Calculated properties

WC run on wurtzite InN (space group P6_3mc) (remark: doubtful: it includes the strain energy of another functional's geometry) finished: energy of formation = -0.1 eV/atom; vs observed: formation enthalpy = -17 kJ/mol (298 K, Barin thermochemical tables)
PET-OMAD-S (machine-learned potential) run on WAl5 (space group P6_322) finished: energy of formation = -0.1 eV/atom
rev-vdW-DF2 run on Al2NP (space group P-6m2) finished: energy of formation = 0.1 eV/atom
PBEsol run on Ti4AlSi3 (space group I4/mmm) finished: energy of formation = -0.6 eV/atom
PBEsol run on MgCdZn2S4 (space group P3m1) finished: energy of formation = -0.9 eV/atom
AM05 run on TiCr3N4 (space group Pm-3m) finished: energy of formation = -0.7 eV/atom
WC run on HfTiSe2Te2, sheet (remark: doubtful: it includes the strain energy of another functional's geometry) finished: energy of formation = -1.0 eV/atom
PBE run on CaCdAsCl (space group P-6m2) finished: energy of formation = -1.1 eV/atom
LDA run on PbTaCSn (space group R3m) finished: energy of formation = 0.5 eV/atom
PBEsol run on Zn7S5Se2 (space group I-4m2) finished: energy of formation = -0.8 eV/atom
PBEsol run on B2 NiTi (space group Pm-3m) finished: energy of formation = -0.4 eV/atom; vs observed: formation enthalpy = -15.9 kcal/mol, or -0.345 eV/atom (CsCl type, 298 K)
r2SCAN run on Al2CO (space group Ima2) (remark: doubtful: it includes the strain energy of another functional's geometry) finished: energy of formation = -1.4 eV/atom
PBE run on ZnTiAg2 (space group Fm-3m) finished: energy of formation = 0.0 eV/atom
PBEsol run on SrSnSe2 (space group Fd-3m) (remark: doubtful: it includes the strain energy of another functional's geometry) finished: energy of formation = -1.2 eV/atom
PBE run on Pb2TiNbO6 (space group P4/mmm) (remark: doubtful: it includes the strain energy of another functional's geometry) finished: energy of formation = -2.2 eV/atom
PBE run on YFeNi4N8 (space group F-43m) finished: energy of formation = 0.4 eV/atom
PBE run on Cd3SSe2 (space group Cm) finished: energy of formation = -0.6 eV/atom
PBE run on Ir2Co2P (space group Ccc2) finished: energy of formation = -0.1 eV/atom
PBE run on PtCd2 (space group Fm-3m) finished: energy of formation = -0.2 eV/atom
PET-OMAD-S+D3(BJ) (machine-learned potential) run on defect chalcopyrite ZnGa2S4 (space group I-4) finished: energy of formation = -0.8 eV/atom
PBE run on VWN2 (space group P-6m2) finished: energy of formation = -0.7 eV/atom
PBE run on HfTa2N3 (space group P-3m1) finished: energy of formation = -1.2 eV/atom
r2SCAN run on Nb2S2SeTe (space group P3m1) (remark: doubtful: it includes the strain energy of another functional's geometry) finished: energy of formation = -0.9 eV/atom
PBEsol run on TaNb2CuAl7 (space group Cm) finished: energy of formation = -0.3 eV/atom
PBE run on Ge2BiSb3S8 (space group C222) finished: energy of formation = -0.2 eV/atom
PBE run on Ba2SnVO6 (space group P4/mmm) finished: energy of formation = -2.4 eV/atom
PET-OMAD-S (machine-learned potential) run on PtSi (space group Fm-3m) finished: energy of formation = -0.4 eV/atom; vs observed: PtSi (Pnma): formation enthalpy = -120 kJ/mol, or -0.62 eV/atom (298.15 K)
LDA run on InGaAlSb3 (space group P3m1) finished: energy of formation = -0.1 eV/atom
SevenNet-0 (machine-learned potential) run on ZnF2 (space group Fm-3m) finished: energy of formation = -2.2 eV/atom; vs observed: ZnF2 (P42/mnm): formation enthalpy = -764.4 kJ/mol (298 K, fluorine bomb calorimetry)
r2SCAN run on NbMoIr3Co3 (space group Pm) (remark: doubtful: it includes the strain energy of another functional's geometry) finished: energy of formation = -0.3 eV/atom
MACE-MPA-0 (machine-learned potential) run on Zr4CoIr3Sb4 (space group P-43m) finished: energy of formation = -0.9 eV/atom
MACE-MPA-0 (machine-learned potential) run on monoclinic GaAlO3 (space group C2/m) finished: energy of formation = -2.6 eV/atom